Computed values

We ran PET-OMat-S (machine-learned potential) on CuIn4 in Pm-3m and found that its E_form is 0.11 eV/atom.

We ran r2SCAN on Co3Al2Ge2 in Immm and found that its density of states within about 0.2 eV of the Fermi energy is 0.412 states/eV per atom.

When SrPd2Al in Pmmn is calculated with HSE06 (remark: doubtful: it includes the strain energy of another functional's geometry), the E_form is -0.89 eV/atom.

When MgZn2O3 in P3m1 ((0001) in-plane biaxial strain of +1%) is calculated with PET-OMAD-S+D3(BJ) (machine-learned potential), the cell volume per atom is 11.7 Å³/atom.

When TiGaSi in Cmcm is calculated with LDA, the cell volume per atom is 14.3 Å³/atom.

When CsTlCaBrI3 in Imm2 is calculated with LDA, the CBM effective mass is 0.76 m_e.

When GeHfO4 in C2221 is calculated with WC (remark: doubtful: it includes the strain energy of another functional's geometry), the E_form is -2.46 eV/atom.

When ZrAuPb in P-6m2 (same cell size and shape as ZrAuGa) is calculated with r2SCAN+SOC, the density of states within about 0.4 eV of the Fermi energy is 0.512 states/eV per atom.

When Ga3Al2P3Sb2 in Imm2 is calculated with MACE-MPA-0 (machine-learned potential), the cell volume per atom is 23.9 Å³/atom.

We ran r2SCAN+D3(BJ) on YLuTa2O8 in C2 (remark: without LO-TO splitting) and found that its highest optical phonon frequency at Γ is 827 cm^-1.

We ran HSE06+D3(BJ) on ZrS2 in R-3m (-2% biaxial strain in the (0001) plane) and found that its calculated Eg (direct) is 2.526 eV.

Experiment gives unstrained CaMg2Bi2 (P-3m1) a thermal conductivity of 2.91 W/(m K) (polycrystal, 295 K, less the electrons' part, measured total less Wiedemann-Franz electronic part). Experiment gives unstrained CaMg2Bi2 (P-3m1) a thermal conductivity of 2.9 W/(m K) (polycrystal, 302 K, less the electrons' part). When CaMg2Bi2 in P-3m1 ((0001) in-plane biaxial strain of -0.75%) is calculated with PET-OMAD-S (machine-learned potential), the mean κ_lat (T = 300 K) is 3.684 W/m·K, the κL perpendicular to c at 300 K is 3.635 W/m·K, the c-axis lattice thermal conductivity at 300 K is 3.781 W/m·K and the κl,avg (300 K, no isotope scattering) is 3.697 W/m·K.